DFT results

compound  symmetry  case  functional  remark  result  experiment
BBr3  P63/m  at 8 GPa  HSE06+D3  -  length of lattice vector a 5.843 angstrom; cell parameter along the c axis 5.899 angstrom; theoretical density 4.771 g cm⁻³; mean distance to the closest neighbouring atom 1.871 angstrom; average distance from the Br site to its first coordination shell 1.871 angstrom  BBr3 (hexagonal, P63/m) at ambient pressure: density = 3.41 g/cm³ (calculated from unit cell)
Ge2Ga2Te5  P-3m1  -  r2SCAN+rVV10  -  length of lattice vector a 4.084 angstrom; cell parameter along the c axis 16.74 angstrom; theoretical density 6.335 g cm⁻³; mean distance to the closest neighbouring atom 2.815 angstrom  -
C5H4F2OS2  C2/c  +0.5% biaxial strain in the (100) plane  HSE06+D3  -  length of lattice vector a 13.92 angstrom; b 7.836 angstrom; cell parameter along the c axis 7.357 angstrom; theoretical density 1.624 g cm⁻³; mean distance to the closest neighbouring atom 1.281 angstrom; shortest H–neighbor distance in the first coordination shell 1.087 angstrom  -
magnesium zinc platinum silicide (MgZnPt3Si)  R3m  -  r2SCAN  -  length of lattice vector a 5.423 angstrom; cell parameter along the c axis 11.10 angstrom; theoretical density 12.39 g cm⁻³; mean distance to the closest neighbouring atom 2.534 angstrom  -
intermetallic Ta3W13  Amm2  +1% uniaxial strain along [010]  r2SCAN  -  length of lattice vector a 6.367 angstrom; b 9.123 angstrom; cell parameter along the c axis 9.010 angstrom; theoretical density 18.61 g cm⁻³; mean distance to the closest neighbouring atom 2.748 angstrom; shortest W–neighbor distance in the first coordination shell 2.724 angstrom  -
NbCr3Al2C2  P3m1  -  r2SCAN  -  length of lattice vector a 2.905 angstrom; cell parameter along the c axis 12.97 angstrom; theoretical density 5.727 g cm⁻³; mean distance to the closest neighbouring atom 2.160 angstrom  -
intermetallic Ti8Ni  I4/mmm  at 12 GPa  r2SCAN  -  length of lattice vector a 9.520 angstrom; cell parameter along the c axis 2.950 angstrom; theoretical density 5.485 g cm⁻³; mean distance to the closest neighbouring atom 2.644 angstrom; mean Ni-site bond distance (CN = 14) 2.819 angstrom  -
zirconium indium bismuth antimonide (Zr12In2BiSb)  Fm-3  -  r2SCAN  -  length of lattice vector a 11.31 angstrom; theoretical density 7.590 g cm⁻³; mean distance to the closest neighbouring atom 2.892 angstrom  -
In3NAsSb  Cm  -  PBEsol  -  length of lattice vector a 7.074 angstrom; b 4.106 angstrom; cell parameter along the c axis 10.51 angstrom; theoretical density 6.043 g cm⁻³; mean distance to the closest neighbouring atom 2.425 angstrom  -
Hf2Zr2Se7Te  Pm  -1.5% uniaxial strain along [100]  HSE06+D3  -  length of lattice vector a 6.442 angstrom; b 3.802 angstrom; cell parameter along the c axis 12.85 angstrom; theoretical density 6.437 g cm⁻³; mean distance to the closest neighbouring atom 2.671 angstrom; shortest Hf–neighbor distance in the first coordination shell 2.639 angstrom  -
layered LiCrO2  R-3m  -1.6% uniaxial strain along [0001]  PBEsol  not the ground state  length of lattice vector a 2.920 angstrom; cell parameter along the c axis 13.95 angstrom; theoretical density 4.397 g cm⁻³; mean distance to the closest neighbouring atom 2.018 angstrom; shortest Li–neighbor distance in the first coordination shell 2.113 angstrom; longest Li–neighbour distance in the first coordination sphere 2.113 angstrom  unstrained LiCrO2 (R-3m): a = 2.899, c = 14.418 Å (powder XRD)
intermetallic Ag5Cu3  P2/m  -  r2SCAN  -  length of lattice vector a 6.936 angstrom; b 2.825 angstrom; cell parameter along the c axis 6.981 angstrom; theoretical density 10.01 g cm⁻³; mean distance to the closest neighbouring atom 2.608 angstrom; angle β between the conventional lattice vectors a and c 117.7 deg  -
intermetallic Rh2Li3  R-3m  at 4 GPa  r2SCAN  -  length of lattice vector a 2.684 angstrom; cell parameter along the c axis 33.81 angstrom; theoretical density 5.353 g cm⁻³; mean distance to the closest neighbouring atom 2.606 angstrom; mean Li-site bond distance (CN = 12) 2.746 angstrom  -
ZnBiNO  P4/nmm  at 12 GPa  r2SCAN  -  length of lattice vector a 3.623 angstrom; cell parameter along the c axis 7.685 angstrom; theoretical density 10.02 g cm⁻³; mean distance to the closest neighbouring atom 2.170 angstrom; mean Zn-site bond distance (CN = 4) 2.104 angstrom  -
Bi2Si3O9  P63/m  -  r2SCAN  -  length of lattice vector a 6.835 angstrom; cell parameter along the c axis 9.519 angstrom; theoretical density 5.572 g cm⁻³; mean distance to the closest neighbouring atom 1.696 angstrom; shortest Bi–neighbor distance in the first coordination shell 2.156 angstrom; longest Bi–neighbour distance in the first coordination sphere 2.156 angstrom  -
strontium zirconium iridium oxide (Sr2ZrIrO6)  C2/m  at 6 GPa  r2SCAN  -  length of lattice vector a 9.742 angstrom; b 5.607 angstrom; cell parameter along the c axis 5.696 angstrom; theoretical density 7.280 g cm⁻³; mean distance to the closest neighbouring atom 2.093 angstrom; shortest O–neighbor distance in the first coordination shell 1.973 angstrom  -
C4H5BrN2O  P-1  at 1 GPa  r2SCAN+D3(BJ)  doubtful: two programs disagree under rVV10  length of lattice vector a 6.209 angstrom; b 6.883 angstrom; cell parameter along the c axis 7.011 angstrom  -
beta-SnS  Cmcm  -1.6% uniaxial strain along [010]  r2SCAN+rVV10  -  length of lattice vector a 4.075 angstrom; b 11.38 angstrom; cell parameter along the c axis 4.071 angstrom; theoretical density 5.307 g cm⁻³; mean distance to the closest neighbouring atom 2.568 angstrom; shortest Sn–neighbor distance in the first coordination shell 2.568 angstrom  unstrained SnS (orthorhombic, Pnma): density = 5.22 g/cm³ (298 K)
sodium strontium rhodium fluoride (NaSrRhF6)  P312  +0.8% biaxial strain in the (0001) plane  HSE06  -  length of lattice vector a 5.590 angstrom; cell parameter along the c axis 5.107 angstrom; theoretical density 3.935 g cm⁻³; mean distance to the closest neighbouring atom 2.067 angstrom; shortest Rh–neighbor distance in the first coordination shell 1.982 angstrom; longest Rh–neighbour distance in the first coordination sphere 1.982 angstrom  -
RbCdSbCl6  P312  -  HSE06  -  length of lattice vector a 6.934 angstrom; cell parameter along the c axis 7.265 angstrom; theoretical density 2.922 g cm⁻³; mean distance to the closest neighbouring atom 2.731 angstrom; shortest Cl–neighbor distance in the first coordination shell 2.653 angstrom; longest Cl–neighbour distance in the first coordination sphere 2.661 angstrom  -
silver tungsten oxide (Ag4WO5)  I4/m  +1% biaxial strain in the (001) plane  r2SCAN  -  length of lattice vector a 8.591 angstrom; cell parameter along the c axis 3.804 angstrom; theoretical density 8.226 g cm⁻³; mean distance to the closest neighbouring atom 2.077 angstrom; shortest O–neighbor distance in the first coordination shell 1.902 angstrom; longest O–neighbour distance in the first coordination sphere 1.933 angstrom  -
C6H16Al2Cl4N2  P-1  -  HSE06+D3  -  length of lattice vector a 6.746 angstrom; b 7.323 angstrom; cell parameter along the c axis 8.081 angstrom; theoretical density 1.512 g cm⁻³; mean distance to the closest neighbouring atom 1.309 angstrom; shortest Cl–neighbor distance in the first coordination shell 2.113 angstrom  -
intermetallic Hf3AuCu2Zn3  P-62m  -  PBEsol  -  length of lattice vector a 6.932 angstrom; cell parameter along the c axis 3.471 angstrom; theoretical density 12.13 g cm⁻³; mean distance to the closest neighbouring atom 2.598 angstrom  -
Mg4ZnHgAs4  P3m1  -3% uniaxial strain along [0001]  HSE06  -  length of lattice vector a 4.241 angstrom; cell parameter along the c axis 13.17 angstrom; theoretical density 5.366 g cm⁻³; mean distance to the closest neighbouring atom 2.670 angstrom; shortest Mg–neighbor distance in the first coordination shell 2.585 angstrom; longest Mg–neighbour distance in the first coordination sphere 3.000 angstrom  -
V4Cr  R-3m  -  r2SCAN  -  length of lattice vector a 4.161 angstrom; cell parameter along the c axis 12.83 angstrom; theoretical density 6.621 g cm⁻³; mean distance to the closest neighbouring atom 2.507 angstrom; shortest V–neighbor distance in the first coordination shell 2.489 angstrom; longest V–neighbour distance in the first coordination sphere 2.931 angstrom  -
tin carbide (Sn13C)  I-4m2  at 2 GPa  r2SCAN  -  length of lattice vector a 4.429 angstrom; cell parameter along the c axis 44.21 angstrom; theoretical density 5.957 g cm⁻³; mean distance to the closest neighbouring atom 2.696 angstrom; shortest Sn–neighbor distance in the first coordination shell 2.421 angstrom; longest Sn–neighbour distance in the first coordination sphere 2.792 angstrom  -
YAlCO  R-3m  -  r2SCAN  -  length of lattice vector a 3.457 angstrom; cell parameter along the c axis 30.95 angstrom; theoretical density 4.474 g cm⁻³; mean distance to the closest neighbouring atom 2.037 angstrom; shortest O–neighbor distance in the first coordination shell 1.815 angstrom; longest O–neighbour distance in the first coordination sphere 1.815 angstrom  -
C7H9N  C2/c  at 1.5 GPa  HSE06+D3  -  length of lattice vector a 12.60 angstrom; b 6.057 angstrom; cell parameter along the c axis 9.060 angstrom; theoretical density 1.302 g cm⁻³; mean distance to the closest neighbouring atom 1.137 angstrom; shortest N–neighbor distance in the first coordination shell 1.329 angstrom  -
pilsenite (Bi4Te3)  R-3m  -  PBEsol  -  length of lattice vector a 4.441 angstrom; cell parameter along the c axis 41.46 angstrom; theoretical density 8.572 g cm⁻³; mean distance to the closest neighbouring atom 3.094 angstrom  a = 4.451, c = 41.888 Å (pilsenite), density = 8.45 g/cm³ (pilsenite)
antiperovskite Ca3SnO  Pm-3m  -0.75% uniaxial strain along [111]  HSE06  -  length of lattice vector a 4.824 angstrom; theoretical density 3.772 g cm⁻³; mean distance to the closest neighbouring atom 2.610 angstrom; shortest Sn–neighbor distance in the first coordination shell 3.401 angstrom; longest Sn–neighbour distance in the first coordination sphere 3.421 angstrom; avg. transverse strain ε_T 0.108 %  unstrained Ca3SnO (cubic antiperovskite, Pm-3m): a = 4.83 Å
magnesium cadmium mercury selenide (MgCdHg2Se4)  P3m1  P3m1 order with 40% unlike pairs  HSE06  -  length of lattice vector a 4.334 angstrom; cell parameter along the c axis 14.08 angstrom; theoretical density 6.190 g cm⁻³; mean distance to the closest neighbouring atom 2.637 angstrom  -
C4H20B4Cl2N2O6  P-1  -  HSE06+D3  -  length of lattice vector a 5.246 angstrom; b 8.567 angstrom; cell parameter along the c axis 9.146 angstrom; theoretical density 1.420 g cm⁻³; mean distance to the closest neighbouring atom 1.152 angstrom; shortest H–neighbor distance in the first coordination shell 0.981 angstrom  -